| crystal | symmetry | system | functional | calculated energy gap [eV] | experimental value |
|---|---|---|---|---|---|
| IBr3 | P-1 | - | rev-vdW-DF2 | 0.80 | - |
| He | Fm-3m | - | rVV10 | 17.80 | - |
| scheelite-type BaWO4 | I41/a | -2.25% biaxial strain in the (001) plane | DFT-r2SCAN | 5.18 | - |
| N | R-3c | at 2 GPa | RS-DDH | 12.56 | N2 (Pa-3): optical gap 8.5 eV (film, 6 K, VUV absorption) |